Task: estimate the r2SCAN+U result for Mg3FeO4 (space group C2/m).
Answer: volume 10 Å³/atom

Q: What does r2SCAN give for orthorhombic Y3Pt2Ga9 (space group Immm, #71)?
A: The volume is 18 Å³/atom.

Task: estimate the PBE result for hexagonal RuIr2Zn (space group P6_3/mmc, #194) (non-spin-polarized).
Answer: volume 14 Å³/atom

Q: What does r2SCAN+U+rVV10 give for monoclinic Mn2MoO4 (space group C2/c, #15)?
A: The calculated band gap is 0.9 eV.

Task: estimate the HSEsol result for LiBiSe2 (space group P-3m1).
Answer: energy of formation -0.8 eV/atom

Task: estimate the r2SCAN result for cubic GdH3 (space group Fm-3m, #225).
Answer: shear modulus 40 GPa and Young's modulus 105 GPa

Q: What does r2SCAN give for rhombohedral Mg3SiO5 (space group R-3, #148)?
A: The volume is 12 Å³/atom.

Task: estimate the r2SCAN result for rhombohedral Co4ZnSi3 (space group R3, #146).
Answer: energy of formation -0.3 eV/atom

Q: What does PBE give for tetragonal NiTa2O6 (space group P4_2/mnm, #136)?
A: The largest atomic moment is 1.55 μB, the magnetisation is 0.00 T and the lead of parallel spins over the best other order is -14 meV per magnetic atom.
In experiments on NiTa2O6 (P42/mnm), the ordered moment is 1.93 μB (tri-rutile, for Ni, 2 K, neutron powder diffraction).

Task: estimate the r2SCAN result for tetragonal CuCl2 (space group I-42d, #122).
Answer: energy above competing phases 93 meV/atom

Q: What does r2SCAN+rVV10 give for tetragonal Li2ZnSiS4 (space group I-4, #82)?
A: The volume is 19 Å³/atom.

Task: estimate the r2SCAN+U result for Lu4V3MoO14 (space group R-3m).
Answer: net moment 0.2 μB/atom

Q: What does r2SCAN give for rhombohedral LiCr(CO3)2 (space group R-3, #148) (remark: the magnetic order is undecided)?
A: The largest atomic moment is 2.46 μB, the magnetisation is 0.39 T and the lead of parallel spins over the best other order is 0.0 meV per magnetic atom.

Q: What does r2SCAN give for rhombohedral Ba2CoRuO6 (space group R3m, #160)?
A: The volume is 13 Å³/atom.

Task: estimate the r2SCAN result for monoclinic CuFe3S5 (space group P2_1, #4) (transition: Néel).
Answer: energy of disordered spins above the order 181 meV per spin, share of their size that disordered spins keep 102 % and change of pressure as the spins disorder 1.3 GPa

Q: What does r2SCAN give for orthorhombic-I HfO2?
A: The density is 10.55 g/cm³, the energy above competing phases is 15 meV/atom and the cohesive energy is 7.80 eV/atom.
Experiment gives HfO2 (phase not stated) a cohesive energy of 7.815 eV per atom (heats of formation). Experiment gives HfO2 (tetragonal, P42/nmc) a density of 10.01 g/cm³ (high-temperature phase).

Task: estimate the HSE06+D3 result for trigonal CaMgZnBi2 (space group P3m1, #156).
Answer: volume 27 Å³/atom

Task: estimate the r2SCAN result for orthorhombic Ir4BiAs3 (space group Imm2, #44).
Answer: density 14.37 g/cm³, energy above competing phases 248 meV/atom, cohesive energy 5.00 eV/atom and states at Fermi level 0.48 per eV per atom

Task: estimate the r2SCAN result for rhombohedral FeMo(SO4)3 (space group R3, #146).
Answer: volume 13 Å³/atom

Task: estimate the r2SCAN result for Li3Sn (space group Fm-3m).
Answer: volume 18 Å³/atom

Q: What does PBEsol+DMFT at 600 K, paramagnetic give for monoclinic Mn3Ti3O8 (space group P2_1/c, #14) (double counting: following, kelvin: 600)?
A: The gap of the paramagnet by DMFT is 0.8 eV, the paramagnet's largest lasting local moment along one axis by DMFT is 4.8 μB and the largest instantaneous local moment along one axis by DMFT is 4.84 μB.

Q: What does r2SCAN give for tetragonal RbFeF4 (space group P4/mmm, #123)?
A: The largest atomic moment is 3.94 μB, the magnetisation is 0.00 T and the lead of parallel spins over the best other order is -155 meV per magnetic atom.

Q: What does PBE give for Ba3Cr4Mn2As6 (space group I4/mmm)?
A: The density is 5.95 g/cm³, the energy above competing phases is 8 meV/atom, the cohesive energy is 3.75 eV/atom and the states at Fermi level is 0.52 per eV per atom.

Task: estimate the PBE result for tetragonal LiFe3As2 (space group P4mm, #99).
Answer: density 6.57 g/cm³, energy above competing phases 71 meV/atom, cohesive energy 3.95 eV/atom and states at Fermi level 0.48 per eV per atom

Q: What does r2SCAN+rVV10 give for triclinic HgPt2I6 (space group P-1, #2)?
A: The volume is 35 Å³/atom.

Task: estimate the PBE result for monoclinic SrNdON (space group P2_1/c, #14).
Answer: energy of formation -1.9 eV/atom

Task: estimate the r2SCAN+rVV10 result for cubic Co3O4.
Answer: energy of formation -1.4 eV/atom
In the lab, it shows a formation enthalpy of -210 kcal/mol (spinel, 298 K).

Q: What does r2SCAN give for monoclinic TaIr3Ge4 (space group Pm, #6) (non-spin-polarized)?
A: The bulk modulus is 183 GPa.

Task: estimate the r2SCAN result for orthorhombic YAlGeO5 (space group Pbam, #55).
Answer: net moment 0.0 μB/atom

Task: estimate the an optimally tuned hybrid (PBE-based, with a spin-orbit correction) result for tetragonal SrBeF4 (space group I4_1/a, #88).
Answer: calculated excess of the least direct gap over the band gap, by the optimally tuned hybrid 0.04 eV

Q: What does PBE give for monoclinic Si4H (space group P2/m, #10)?
A: The volume is 21 Å³/atom.

Task: estimate the r2SCANh result for trigonal LuGaTeO6 (space group P312, #149).
Answer: net moment 0.0 μB/atom